Calculated properties

Task: estimate the PET-OMat-S (machine-learned potential) result for TiTaRuPt (Pmmm, No. 47) (remark: without LO-TO splitting).
Answer: highest phonon wavenumber at q = 0 (without LO–TO splitting) 263 cm-1

Task: estimate the PET-OMAD-S+D3(BJ) (machine-learned potential) result for epsilon-InSe (P-6m2) (remark: without LO-TO splitting).
Answer: highest phonon wavenumber at q = 0 (without LO–TO splitting) 229 cm-1
Experiment gives it a highest zone-centre phonon of 226 cm⁻¹ (Raman scattering).